Simulation summary

With a learned potential, on a structure that the potential relaxed and DFT didn't, we obtain for RbLi5O3 in C2/m, #12 a mean atomic volume of the structure optimised with a machine-learned potential and not with DFT of 11.32 Å³/atom, an E_f (MLIP energy and geometry, not DFT-relaxed) of -1.809 eV/atom and an energy relative to competing phases from a machine-learning potential, on a geometry optimized with the potential but not with DFT of 120 meV atom⁻¹.
Calculations on Li4SbO5 in P-1, #2 with a learned potential, on a structure that the potential relaxed and DFT didn't yield a mean atomic volume of the structure optimised with a machine-learned potential and not with DFT of 9.32 Å³/atom, an E_f (MLIP energy and geometry, not DFT-relaxed) of -1.974 eV/atom and an energy relative to competing phases from a machine-learning potential, on a geometry optimized with the potential but not with DFT of 57 meV atom⁻¹.
Calculations on ordered Ga0.5Al0.5S in C2/c, #15 with a learned potential, on a structure that the potential relaxed and DFT didn't yield a mean atomic volume of the structure optimised with a machine-learned potential and not with DFT of 21.26 Å³/atom, an E_f (MLIP energy and geometry, not DFT-relaxed) of -0.923 eV/atom and an energy relative to competing phases from a machine-learning potential, on a geometry optimized with the potential but not with DFT of 107 meV atom⁻¹.
Calculations on Nb2O5 in Immm, #71 with a learned potential, on a structure that the potential relaxed and DFT didn't yield a mean atomic volume of the structure optimised with a machine-learned potential and not with DFT of 12.15 Å³/atom, an E_f (MLIP energy and geometry, not DFT-relaxed) of -2.656 eV/atom and an energy relative to competing phases from a machine-learning potential, on a geometry optimized with the potential but not with DFT of 200 meV atom⁻¹. When Nb2O5 (C2/c) is measured, the volume is 11.91 Å³/atom (diffraction). When Nb2O5 (phase not stated) is measured, the formation enthalpy is -463.2 kcal/mol (298 K).
Calculations on Mg7Rh2Pt2Sb4 in R3m, #160 with a learned potential, on a structure that the potential relaxed and DFT didn't yield a mean atomic volume of the structure optimised with a machine-learned potential and not with DFT of 18.92 Å³/atom, an E_f (MLIP energy and geometry, not DFT-relaxed) of -0.419 eV/atom and an energy relative to competing phases from a machine-learning potential, on a geometry optimized with the potential but not with DFT of 211 meV atom⁻¹.
Calculations on LiSc2MoC2 in P-6m2, #187 with a learned potential, on a structure that the potential relaxed and DFT didn't yield a mean atomic volume of the structure optimised with a machine-learned potential and not with DFT of 15.05 Å³/atom, an E_f (MLIP energy and geometry, not DFT-relaxed) of -0.373 eV/atom and an energy relative to competing phases from a machine-learning potential, on a geometry optimized with the potential but not with DFT of 84 meV atom⁻¹.
With a learned potential, on a structure that the potential relaxed and DFT didn't, we obtain for Bi2Ni6O11 in P-1, #2 a mean atomic volume of the structure optimised with a machine-learned potential and not with DFT of 11.34 Å³/atom, an E_f (MLIP energy and geometry, not DFT-relaxed) of -1.033 eV/atom and an energy relative to competing phases from a machine-learning potential, on a geometry optimized with the potential but not with DFT of 77 meV atom⁻¹.
With a learned potential, on a structure that the potential relaxed and DFT didn't, we obtain for Mg2GeVO6 in R3 a mean atomic volume of the structure optimised with a machine-learned potential and not with DFT of 9.73 Å³/atom, an E_f (MLIP energy and geometry, not DFT-relaxed) of -2.606 eV/atom and an energy relative to competing phases from a machine-learning potential, on a geometry optimized with the potential but not with DFT of 54 meV atom⁻¹.